Calculated properties

rev-vdW-DF2 predicts that yttrium oxyiodide (YOI) [R$\bar{3}$m] (+1.2% biaxial strain in the (0001) plane) has a hole mass (harmonic mean over directions) of 0.750 m_e, an energy relative to the unstrained cell of 2.711 meV/atom and a mean in-plane stress, positive in tension of 1.583 GPa.
GGA-PBEsol predicts that Sc$_{4}$CSeS$_{2}$ [P$\bar{1}$] (+2.4% biaxial strain in the (001) plane) has a volume of 17.1 Å³/atom.
HSE06+D3 gives C$_{7}$H$_{6}$N$_{4}$Se [P$\bar{1}$] a computed band gap of 2.77 eV.
r²SCAN+rVV10 predicts that HfIrIn$_{5}$ [P4/mmm] has a computed band gap of 0.00 eV.
revM06 gives MgHg$_{4}$Zn$_{3}$Te$_{8}$ [P3m1] a computed band gap of 2.31 eV.
HSE predicts that Ta3HfO8 [I4/mmm] (remark: doubtful: the cells may differ in a second way, such as a distortion that only some of them made, so their differences needn't come from the stated change) has a density of states within about 0.4 eV of the Fermi level of 0.653 states/eV per atom.
GGA-PBEsol gives TaMo$_{6}$Cr [C2/m] (C2/m order) a volume of 15.1 Å³/atom.
rMS-RPBEl gives PtCu3Al4 [P4/mmm] a density of states within about 0.2 eV of the Fermi level of 0.237 states/eV per atom.
r²SCAN+D3(BJ) predicts that B5PAs3Sb [R3m] has a hole mass (harmonic mean over directions) of 0.278 m_e.
sX-LDA predicts that NaLiSc2S4 [P3m1] (-3% biaxial strain in the (0001) plane) has a computed smallest direct gap of 3.053 eV.
OFR2 predicts that Ta$_{2}$PtSi$_{2}$ [Immm] has a volume of 15.0 Å³/atom.
HSE gives KVCl$_{6}$ [F$\bar{4}$3m] (remark: doubtful) a hole mass (harmonic mean over directions) of 1.866 m_e.
Measurements on Mo0.25W0.75S2 (alloy, P63/mmc) find a band gap of 2.27 eV (1 layer, 300 K, scanning tunnelling spectroscopy). HSE gives W$_{3}$MoS$_{8}$ [Imm2] (at 8 GPa) a computed smallest direct gap of 2.030 eV.
LDA+U predicts that NiAgB$_{2}$Cl$_{8}$ [P$\bar{3}$m1] has a spin polarisation near the Fermi level of -96.95 % and a largest spin moment on one atom of 0.992 μB.
vdW-DF3-opt2 predicts that C$_{16}$H$_{10}$ZnN$_{4}$O$_{2}$ [P$\bar{1}$] (at 2 GPa) (remark: doubtful) has a mean electron effective mass of 5.98 m_e.
optB88-vdW gives YTiNi [Pnma] (remark: doubtful: it includes the strain energy of another functional's geometry) a formation energy of -0.31 eV/atom.
revPBE0 predicts that ZnMn$_{2}$TiO$_{6}$ [R3] (+1.5% biaxial strain in the (0001) plane) has a net magnetic moment of 0.20 μB/atom.
r²SCAN predicts that MnPd$_{4}$Au [P$\bar{1}$] has a volume of 15.3 Å³/atom.
GGA-PBEsol predicts that Ti$_{3}$FeTe$_{6}$ [R$\bar{3}$] has a density of states within about 0.2 eV of the Fermi level of 0.658 states/eV per atom, a shear modulus (Hill average) of 50.69 GPa, a Young's modulus (Hill average) of 122.6 GPa, an elastic constant C11 of 119.5 GPa, an elastic constant C12 of 35.31 GPa and an elastic constant C13 of 49.69 GPa.
r²SCAN gives Rh$_{2}$AgGe [Pm$\bar{3}$m] a volume of 14.6 Å³/atom.
GGA-PBEsol gives Ba$_{2}$CoLiN [P4/mmm] (on the lattice of Ba2CoAgN) an elastic Debye temperature of 271.2 K.
SevenNet-0 (machine-learned potential) gives CaUSi$_{4}$ [C2/c] a formation energy of -0.35 eV/atom.
GGA-PBEsol gives the lanthanum scandium copper oxide LaScCu2O4 [P-3m1] a computed smallest direct gap of 2.224 eV.
SCAN0 gives Sn$_{2}$PtS$_{3}$Se$_{3}$ [P3m1] (-1.6% biaxial strain in the (0001) plane) a computed band gap of 2.01 eV.